How well do first-principles methods describe Y(CH3ON)2(HCO2)3 (C2)?

Volume. Calculations give 9.87 Å³/atom with r2SCAN. Measurements give 9.98 Å³/atom (293 K, diffraction).